formula, space group, system, functional, remark, result, measured
Ge2SbAuTe5, P3m1, "(11-20) surface, 4.2 Å film", LDA, -, ionization energy 4.52 eV, -
beta-CoAl, -, -, PBEsol, -, density of states within about 0.2 eV of the Fermi level 0.455 states/eV per atom; mean Fermi velocity 3.103 10⁵ m/s, -
(10-10)-oriented hcp Al surface, -, 7.4 Å thick film, PBE, doubtful, density of states within about 0.2 eV of the Fermi level 0.433 states/eV per atom, -
rhombohedral CrBr3, -, -, LDA, doubtful, mean electron effective mass 1.98 m_e, -
(10-10)-oriented wurtzite MgO surface, -, 5.7 Å thick film, PBEsol, -, electron affinity 2.63 eV, MgO (Fm-3m): electron affinity 1 eV
monoclinic Ge3Si3N8, "Pm, no. 6", -, MACE-MPA-0 (machine-learned potential), -, volume 11.6 Å³/atom, -
rhombohedral HfTa4C5, "R-3m, no. 166", "oxygen replacing carbon (site 1 of 3), 1-in-20 replacement", PBE, -, density of states within about 0.4 eV of the Fermi level 0.280 states/eV per atom, -
trigonal HfZrSe2Te2, "P3m1, no. 156", -, optB88-vdW, doubtful: it includes the strain energy of another functional's geometry, formation energy -1.21 eV/atom, -
(11-20)-oriented hexagonal ScIn2GaO6 surface, "P-6m2, no. 187", 5.1 Å thick film, PBE, -, electron affinity 4.18 eV, -
2H-WS2, "P63/mmc, no. 194", "atomically thin sheet, number of layers: 3", LDA, -, ionization energy 5.47 eV, "WS2 (R3m): ionisation energy 5.74 eV (film, 1 layer)"
CuAu-ordered InGaP2, "P-4m2, no. 115", "neutral phosphorus-site vacancy, 32-atom supercell, elemental reference states", MACE-MPA-0 (machine-learned potential), -, formation energy 2.04 eV, -
rhombohedral Ga7P4As3, "R3, no. 146", "neutral phosphorus self-interstitial, periodic cell with 42 atoms", PBEsol, -, largest shift of a host atom 1.012 Å, -
rhombohedral BiSbTe3, "R3m, no. 160", -, PBE+D3(BJ), -, lattice constant a 4.322 Å; lattice constant c 29.98 Å; density 7.331 g/cm³; mean distance to the nearest neighbour 3.058 Å; mean spacing of the layers 9.992 Å, -
CrB-type NiB, -, "neutral hydrogen interstitial, periodic cell with 24 atoms", PBEsol, -, density of states within about 0.4 eV of the Fermi level 0.307 states/eV per atom, -
LiAg2Ge, Fm-3m, "(110) surface, 9.1 Å film", PBE, -, surface energy 0.66 J/m2, -
CdHg3Te4, P-43m, -, SevenNet-l3i5+D3(BJ) (machine-learned potential), -, volume 35.1 Å³/atom, -